| crystal | space group | system | experiment | method | remark | result |
|---|---|---|---|---|---|---|
| As3 In4 N1 | P3m1 | using the In₄NP₃ cell parameters | - | PET-MAD-S 1.6 (machine-learned potential) | without LO-TO splitting | top optical phonon 550 cm⁻¹ |
| Cs1 Li1 S2 Zn1 | C2/c | - | - | DFT-HSE06 | - | volume 24 Å³ per atom |
| Be4 Cd2 S3 Se3 | P3m1 | - | - | DFT-r2SCAN | - | energy of formation -0.9 eV per atom |
| Ag1 C1 N1 S1 | R3m | - | Ag1 C1 N1 S1 (C2/c): band gap = 3.4 eV (powder, nanostructure, diffuse reflectance) | DFT-HSE06 | - | computed band gap 3.4 eV |
| rhombohedral Al₄C₃ | - | uniaxial strain ε = +1.2% along [11-20] | - | DFT-r2SCAN | - | energy relative to the unstrained cell 1.496 meV/atom; uniaxial stress, positive in tension 3.529 GPa |
| Ag2 Ba1 Si2 | I4/mmm | using the BaAg₂Ge₂ cell parameters | - | DFT-HSE06 | - | computed band gap 0.0 eV |
| Ca1 Cu1 O2 | P4/mmm | +3% biaxial strain in (100), no Poisson relaxation | Ca1 Cu1 O2 (infinite-layer, P4/mmm): highest zone-centre phonon = 573 cm⁻¹ (film, 300 K, infrared reflectivity) | DFT-r2SCAN | without LO-TO splitting | top optical phonon 589 cm⁻¹ |
| Ca2 Pt3 Sn1 | R-3m | - | - | SevenNet-l3i5 (machine-learned potential) | without LO-TO splitting | top optical phonon 220 cm⁻¹ |
| Au2 Cu1 S4 Sb1 | I-42m | - | - | PET-OMAD-S (machine-learned potential) | - | volume 22 Å³ per atom |
| K3Ga3S3Te2Se | P31m | - | - | rVV10 | - | energy of formation -0.2 eV per atom |
| Cs1 F4 Li1 Rb2 | Imm2 | - | - | DFT-PBEsol | - | volume 20 Å³ per atom |
| LN-type ZnTiO₃ | - | uniaxial strain ε = -3% along [0001] | - | DFT-PBEsol | - | lowest optical phonon at the zone centre (negative if imaginary) 122.4 cm⁻¹; mean electronic relative permittivity 6.293; long-wavelength refractive index (mean over directions) 2.509; birefringence (extraordinary less ordinary index) -0.173 |
| Ag5Ge | Amm2 | - | - | DFT-PBEsol | - | density of states within about 0.4 eV of the Fermi level 0.324 states/eV per atom; highest zone-centre vibration of the computed cell 174.3 cm⁻¹ |
| Mo3 S1 Se4 Te1 | Cm | - | - | N12-SX | - | computed band gap 0.7 eV |
| Ag2 Hg1 Se4 Si1 | Pmn2₁ | - | - | DFT-HSE06 | - | computed band gap 1.1 eV |
| GaAl3PAs3 | Cm | -1% biaxial strain in the (010) plane | - | DFT-PBEsol | - | energy relative to the unstrained cell 2.161 meV/atom; mean in-plane stress, positive in tension -1.572 GPa |